Calculated properties

When PtRhRuV (space group #47) is calculated with DFT (PBEsol), the volume per atom is 13.5 Å^3/atom.
When AgLi2LaP2 (space group P-3m1) (-1.5% uniaxial strain along [0001]) is calculated with r2SCAN meta-GGA, the volume per atom is 18.1 Å^3/atom.
When CaF2 (space group Fm-3m) (-2.25% uniaxial strain along [111]) is calculated with PET-OMAD-S (machine-learned potential), the volume per atom is 13.2 Å^3/atom. In experiments on unstrained CaF2 (Fm-3m), the volume is 13.50 Å³/atom (100 K, diffraction).
We ran HSE06 hybrid DFT on Pd₃Si₂Ta (space group #123) and found that its volume per atom is 14.6 Å^3/atom.
When FeO₂ (space group #102) is calculated with MACE-MPA-0+D3(BJ) (machine-learned potential), the volume per atom is 10.4 Å^3/atom. As measured, FeO2 (P1) has a volume of 14.21 Å³/atom (diffraction).
We ran r²SCAN+D3(BJ) on BrHILa (space group #160) (at 0.5 GPa) and found that its volume per atom is 27.2 Å^3/atom.
We ran r2SCAN meta-GGA on ordered Mg₀.₅Hg₀.₅Se₀.₇₅Te₀.₂₅ (space group #160) and found that its volume per atom is 29.6 Å^3/atom.
We ran r²SCAN+SOC on NaTlZnS2 (space group C2/m) and found that its volume per atom is 24.5 Å^3/atom.
When Lu2IrNi3 (space group R-3m) is calculated with DFT (PBEsol), the volume per atom is 14.8 Å^3/atom.
We ran rev-vdW-DF2 on ordered Ge₀.₄Sn₀.₆S₀.₈Se₁.₂ (space group #156) (remark: doubtful: it relaxed to a cell whose proportions differ from the given one's by over 8%) and found that its volume per atom is 23.9 Å^3/atom.
We ran WC on GaIr₂Ti (space group #225) and found that its volume per atom is 14.3 Å^3/atom.
When AsFe₂PSr (space group #107) is calculated with PET-OMAD-S (machine-learned potential), the volume per atom is 16.6 Å^3/atom.